Formula  Space group  Functional  Result  experiment
C16H20N2OS  P-1  r2SCAN+rVV10 shifted to the HSE06 gap  refractive index in the long-wavelength limit 1.74; high-frequency dielectric constant ε∞ 3.03; index of refraction at 589 nm 1.78; long-wavelength Δn 0.228; birefringence at a wavelength of 589 nm 0.260; Abbe's number 23  -
TlPrMo2O8 (thallium praseodymium molybdenum oxide)  Pbcn  r2SCAN shifted to the HSE06 gap  refractive index in the long-wavelength limit 2.05; high-frequency dielectric constant ε∞ 4.18; index of refraction at 589 nm 2.11; long-wavelength Δn 0.038; birefringence at a wavelength of 589 nm 0.043; Abbe's number 24  -
Li2NiF4 (lithium nickel fluoride)  Imma  r2SCAN+U shifted to the HSE06 gap  refractive index in the long-wavelength limit 1.45; high-frequency dielectric constant ε∞ 2.10; index of refraction at 589 nm 1.46; long-wavelength Δn 0.015; birefringence at a wavelength of 589 nm 0.016; Abbe's number 84  -
BaSrOSe  Pca2_1  r2SCAN+rVV10 shifted to the HSE06 gap  refractive index in the long-wavelength limit 2.00; high-frequency dielectric constant ε∞ 4.02; index of refraction at 589 nm 2.09; long-wavelength Δn 0.012; birefringence at a wavelength of 589 nm 0.014; Abbe's number 15  -
Tl2VHCl6  P2_1/c  r2SCAN+U+rVV10 shifted to the HSE06 gap  refractive index in the long-wavelength limit 1.96; high-frequency dielectric constant ε∞ 3.82; index of refraction at 589 nm 2.04; long-wavelength Δn 0.196; birefringence at a wavelength of 589 nm 0.269; photon energy at which the direct absorption coefficient reaches 1 μm⁻¹ 2.58 eV  -
scotlandite (PbSO3)  -  r2SCAN shifted to the HSE06 gap  refractive index in the long-wavelength limit 2.04; high-frequency dielectric constant ε∞ 4.16; index of refraction at 589 nm 2.09; long-wavelength Δn 0.032; birefringence at a wavelength of 589 nm 0.035; Abbe's number 28  refractive index = 2.052 (at 589 nm, immersion liquids)
Cs3Np3ZrSe8  R-3m  r2SCAN+rVV10 shifted to the HSE06 gap  refractive index in the long-wavelength limit 2.49; high-frequency dielectric constant ε∞ 6.20; index of refraction at 589 nm 2.17; long-wavelength Δn 0.426; birefringence at a wavelength of 589 nm 0.147; photon energy at which the direct absorption coefficient reaches 1 μm⁻¹ 1.52 eV  -
C8H8Cl2CuNO2  P-1  r2SCAN+rVV10 shifted to the HSE06 gap  refractive index in the long-wavelength limit 1.86; high-frequency dielectric constant ε∞ 3.47; index of refraction at 589 nm 1.95; long-wavelength Δn 0.312; birefringence at a wavelength of 589 nm 0.385; Abbe's number 9.6  -
AmB2O4Cl  P-1  r2SCAN shifted to the HSE06 gap  refractive index in the long-wavelength limit 1.78; high-frequency dielectric constant ε∞ 3.18; index of refraction at 589 nm 1.81; long-wavelength Δn 0.040; birefringence at a wavelength of 589 nm 0.044; Abbe's number 36  -
C4H4N2  P21/c  r2SCAN+rVV10 shifted to the HSE06 gap  refractive index in the long-wavelength limit 1.73; high-frequency dielectric constant ε∞ 3.00; index of refraction at 589 nm 1.77; long-wavelength Δn 0.279; birefringence at a wavelength of 589 nm 0.302; Abbe's number 29  -
YNbO2(TeO3)2  Cmce  r2SCAN shifted to the HSE06 gap  refractive index in the long-wavelength limit 2.10; high-frequency dielectric constant ε∞ 4.41; index of refraction at 589 nm 2.16; long-wavelength Δn 0.153; birefringence at a wavelength of 589 nm 0.174; Abbe's number 27  -
LiBaAlBi2  I-4m2  r2SCAN+rVV10 shifted to the HSE06 gap  refractive index in the long-wavelength limit 4.15; high-frequency dielectric constant ε∞ 17.2; index of refraction at 589 nm 4.02; long-wavelength Δn 0.651; birefringence at a wavelength of 589 nm 0.135; photon energy at which the direct absorption coefficient reaches 1 μm⁻¹ 0.39 eV  -
C13H13NOS  Pc  r2SCAN+rVV10 shifted to the HSE06 gap  refractive index in the long-wavelength limit 1.82; high-frequency dielectric constant ε∞ 3.33; index of refraction at 589 nm 1.88; long-wavelength Δn 0.348; birefringence at a wavelength of 589 nm 0.397; Abbe's number 21  -
C8H12O4  P-1  r2SCAN+rVV10 shifted to the HSE06 gap  refractive index in the long-wavelength limit 1.62; high-frequency dielectric constant ε∞ 2.63; index of refraction at 589 nm 1.64; long-wavelength Δn 0.160; birefringence at a wavelength of 589 nm 0.168; Abbe's number 60  -
CrVS4 (chromium vanadium sulfide)  C2  r2SCAN+rVV10 shifted to the HSE06 gap  refractive index in the long-wavelength limit 3.87; high-frequency dielectric constant ε∞ 14.9; index of refraction at 589 nm 3.53; long-wavelength Δn 1.230; birefringence at a wavelength of 589 nm 0.813; photon energy at which the direct absorption coefficient reaches 1 μm⁻¹ 0.97 eV  -
BaAu2GeSe2S2  C2  r2SCAN+rVV10 shifted to the HSE06 gap  refractive index in the long-wavelength limit 2.64; high-frequency dielectric constant ε∞ 6.97; index of refraction at 589 nm 2.91; long-wavelength Δn 0.190; birefringence at a wavelength of 589 nm 0.263; photon energy at which the direct absorption coefficient reaches 1 μm⁻¹ 2.43 eV  -